First-principles data

* LiPt (Pm$\bar{3}$m, No. 221), (310) face: GGA-PBE specific surface energy 1.18 J m-2
* H|Si3|CH3 at +2% strain with 15×10¹² holes per cm²: VASP (PBE, rigid bands) Stark contribution to the band-gap shift -26 meV, V$_{g}$ -1.51 V, capacitive equivalent oxide thickness (CET) 1.75 nm
* TaON (Pnma, No. 62): r²SCAN V/N 9.2 Å3/atom; vs experiment: TaON (P21/c): volume = 10.76 Å³/atom (diffraction)
* Na$_{2}$LiYH$_{6}$ (P2$_{1}$/c, No. 14): r²SCAN magnetic moment 0.00 μ_B/atom
* GdIBrCl (Cmc2$_{1}$, No. 36): r²SCAN+rVV10 crystal density 5.50 g/cc, energy relative to the most stable decomposition products 26 meV/atom, atomization energy per atom 4.24 eV per atom
* Ca$_{4}$Cu$_{3}$P$_{3}$ (R3m, No. 160): r²SCAN magnetic moment 0.00 μ_B/atom
* LiSbTeO6 (P312), (0001) surface: HSE06, with the vacuum from r²SCAN+rVV10 IP (HSE06) 9.00 eV, hybrid-functional (HSE06) electron affinity at the most stable facet 5.03 eV
* 575 °C-annealed BAs with a BP content of 50% and beryllium doping of 10^19.2 cm⁻³ (growth conditions: 725 °C, anion share 1, 10^−3.5 bar hydrogen): VASP (PBEsol with hybrid band edges) log₁₀ of the valence-band hole concentration in cm⁻³ 19.20, log10 of the compensating charge concentration in cm⁻³ 14.03, dopant supersaturation 0.576 eV